Computed values

Formula & Symmetry & System & Theory & Remark & Result & measured \\
\hline
ordered Hf$_{0.25}$Zr$_{0.75}$O$_2$ & P-4m2 & (001) biaxial strain, ε$_∥$ = +1.5%, ε$_⊥$ = 0 & SevenNet-0 (machine-learned potential) & - & strain energy 8.645 meV atom⁻¹; half-trace of the in-plane stress tensor (compression negative) 7.764 GPa & - \\
Pt$_8$In$_2$Te & P4/mmm & -4.5% (001) biaxial strain & PBEsol & - & volume per atom 16.4 Å^3/atom & - \\
BiTeCl & P6$_3$mc & ε_[0001] = -0.75%, uniaxial & r2SCAN+D3(BJ) & - & effective mass of electrons 0.22 m_0 & BiTeCl (P63mc): electron mass = 0.191 m_e (doped, in the basal plane, Shubnikov-de Haas oscillations) \\
ReMoO$_6$ & P4/mmm & - & rev-vdW-DF2 & - & DOS within ~0.2 eV of E$_F$ 0.156 states/eV per atom & - \\
HfMo$_2$N$_3$ & P6$_3$/mmc & - & r²SCAN & doubtful: it includes the strain energy of another functional's geometry & E$_{form}$ -0.83 eV atom⁻¹ & - \\
Ba$_3$In$_2$O$_6$ & I4/mmm & ε_[001] = +1.2%, uniaxial & MACE-MPA-0 (machine-learned potential) & - & strain energy 0.896 meV atom⁻¹; σ (uniaxial, tension positive) 1.314 GPa & - \\
2H-MoTe2 & P63/mmc & +2% biaxial strain in the (0001) plane & rVV10 & - & calculated band gap E$_g$ 0.50 eV & unstrained MoTe2 (2H, P63/mmc): band gap = 0.88 eV (300 K, infrared measurement at ambient conditions) \\
NaCl-type VH & - & - & PBE & - & E$_{form}$ -0.15 eV atom⁻¹ & - \\
Ru2SnSeS2 & Pc & +1% uniaxial strain along [010] & PBEsol & - & maximum distance from S to its first-shell neighbors 2.545 angstrom; average transverse strain -0.251 % & - \\
CaZn$_3$O$_4$ & Pm & - & rigid-ion Morse (force field) & without LO-TO splitting & highest phonon wavenumber at q = 0 (without LO–TO splitting) 693 1/cm & - \\
InBN$_2$ & P-6m2 & - & PET-OMAD-S (machine-learned potential) & without LO-TO splitting & highest phonon wavenumber at q = 0 (without LO–TO splitting) 826 1/cm & - \\
PbMg$_3$S$_4$ & R3m & keeping the PbCd$_3$S$_4$ lattice & PBEsol & - & calculated band gap E$_g$ 1.57 eV & - \\
CuSbS$_2$ & Amm2 & - & PBE & doubtful: it includes the strain energy of another functional's geometry & E$_{form}$ -0.02 eV atom⁻¹ & CuSbS2 (Pnma): formation enthalpy = -127 kJ/mol (at 298 K, by electromotive force measurements) \\
B$_3$NP$_2$ & Imm2 & +1% (100) biaxial strain & PBE & - & calculated band gap E$_g$ 0.64 eV & - \\
In$_4$GaP$_2$As$_3$ & Imm2 & +3% (100) biaxial strain & r2SCAN+rVV10 & - & strain energy 18.58 meV atom⁻¹; half-trace of the in-plane stress tensor (compression negative) 3.652 GPa & - \\
MnFeNi$_6$ & P4/mmm & -2.25% (110) biaxial strain & BLYP & - & net magnetic moment μ 1.18 μB/atom & - \\
Li$_6$SiTe & Pmmm & - & PBEsol & - & D$_{calc}$ 1.665 g/cm3; average nearest-neighbor distance 2.509 angstrom; length of lattice vector a 4.677 angstrom; lattice parameter b 5.156 angstrom; lattice constant c 8.159 angstrom; first-shell ⟨d⟩ at the Li site 2.693 angstrom & - \\
MgZrO$_3$ & Cm & - & CHGNet 0.3.0 (machine-learned potential) & - & volume per atom 12.5 Å^3/atom & - \\
Ba2SrZr3O9 & Cmmm & - & PBE & doubtful: it includes the strain energy of another functional's geometry & E$_{form}$ -3.26 eV atom⁻¹ & - \\
RhIrO$_4$ & Cmmm & uniaxial ε_[001] = +1.6%, ε$_⊥$ = 0 & LDA & - & DOS within ~0.2 eV of E$_F$ 0.517 states/eV per atom & - \\
rhombohedral CsGeI$_3$ & - & - & GW (G0W0 from PBE) & - & calculated band gap E$_g$ 0.80 eV & band gap = 1.6 eV \\
Al$_3$PAs$_2$ & P3m1 & keeping the Ga$_3$PAs$_2$ lattice & r2SCAN+D3(BJ) & - & calculated band gap E$_g$ 1.77 eV & - \\
rhombohedral BaTiO$_3$ & - & ε_[0001] = -2%, uniaxial & HSE06 & - & calculated direct band gap 4.275 eV & unstrained BaTiO3 (tetragonal, P4mm): smallest direct gap = 3.05 eV (single crystal, 298 K, from k^2 extrapolation, optical absorption edge) \\
Tl$_2$Ge$_2$Cl$_3$Br$_3$ & P-4m2 & - & LDA & - & frequency of the lowest Γ-point optical mode (negative values denote imaginary frequencies) -86.76 1/cm & - \\